Computed values

PBE gives ordered Hf$_{2}$Al$_{0.5}$Ga$_{0.5}$ (P4/mcc) a density of 11.08 g/cm³, a mean distance to the nearest neighbour of 2.802 Å, a lattice constant a of 6.774 Å and a lattice constant c of 5.295 Å. As measured, Zr2AlC (P63/mmc) has a density of 5.3 g/cm³ (theoretical density from lattice parameters) and a = 3.323, c = 14.57 Å (powder XRD). r2SCAN gives 211 MAX phase Zr$_{2}$AlC a density of 5.287 g/cm³, a mean distance to the nearest neighbour of 2.486 Å, a lattice constant a of 3.319 Å, a lattice constant c of 14.58 Å and a mean distance from the Al site to its 12 nearest neighbours of 3.187 Å. PBEsol gives HfTa$_{3}$N$_{4}$ (P-6m2) a density of 15.16 g/cm³, a mean distance to the nearest neighbour of 2.194 Å, a lattice constant a of 2.979 Å, a lattice constant c of 11.08 Å and a mean distance from the Ta site to its 6 nearest neighbours of 2.198 Å. PBEsol predicts that In$_{3}$ScO$_{6}$ (R-3) (R-3 ordered phase, 12% dissimilar pairs) has a density of 6.514 g/cm³, a mean distance to the nearest neighbour of 2.096 Å, a lattice constant a of 5.452 Å and a lattice constant c of 28.84 Å. In experiments on V (bcc, Im-3m), the density is 6.1 g/cm³. r2SCAN gives hcp vanadium (P6$_{3}$/mmc) a density of 6.184 g/cm³, a mean distance to the nearest neighbour of 2.602 Å, a lattice constant a of 2.602 Å, a lattice constant c of 4.666 Å and a mean distance from the V site to its 12 nearest neighbours of 2.688 Å. PBEsol gives Co$_{2}$AgPd (P2/m) (opposite spins on successive (100) layers) a density of 10.42 g/cm³ and a mean distance to the nearest neighbour of 2.647 Å. PBEsol predicts that Cs$_{2}$FeCl$_{4}$ (I4/mmm) has a density of 3.758 g/cm³, a mean distance to the nearest neighbour of 2.741 Å, a lattice constant a of 4.960 Å, a lattice constant c of 16.65 Å and a mean distance from the Fe site to its 6 nearest neighbours of 2.469 Å. Measurements on PbO (phase not stated) find a density of 9.53 g/cm³. PBE+D3(BJ) gives lead(II) oxide (Pmn2$_{1}$) a density of 9.815 g/cm³, a mean distance to the nearest neighbour of 2.253 Å and a lattice constant a of 3.533 Å. In experiments on HfSe2 (P-3m1), the density is 7.46 g/cm³. PBE gives hafnium diselenide (I4$_{1}$/amd) a density of 6.898 g/cm³, a mean distance to the nearest neighbour of 2.652 Å, a lattice constant a of 5.306 Å, a lattice constant c of 11.51 Å and a mean distance from the Se site to its 3 nearest neighbours of 2.659 Å. PBE gives InBAl$_{2}$N$_{4}$ (Pm) a density of 4.601 g/cm³, a mean distance to the nearest neighbour of 1.773 Å, a lattice constant a of 5.072 Å, a lattice constant b of 3.108 Å, a lattice constant c of 5.394 Å and a β of the conventional cell of 90.35 °. In experiments on MoO2 (P42/mnm), a = 4.847, c = 2.814 Å (diffraction). In experiments on MoO2 (monoclinic (distorted rutile), P21/c), the density is 6.5 g/cm³. r2SCAN predicts that rutile molybdenum dioxide (P4$_{2}$/mnm) has a density of 6.182 g/cm³, a mean distance to the nearest neighbour of 2.000 Å, a lattice constant a of 4.638 Å, a lattice constant c of 3.195 Å and a mean distance from the Mo site to its 6 nearest neighbours of 2.031 Å. PBEsol gives InAl$_{5}$Sb$_{6}$ (P3m1) a density of 4.496 g/cm³, a mean distance to the nearest neighbour of 2.678 Å, a lattice constant a of 4.405 Å, a lattice constant c of 21.54 Å and a mean distance from the Sb site to its 4 nearest neighbours of 2.697 Å.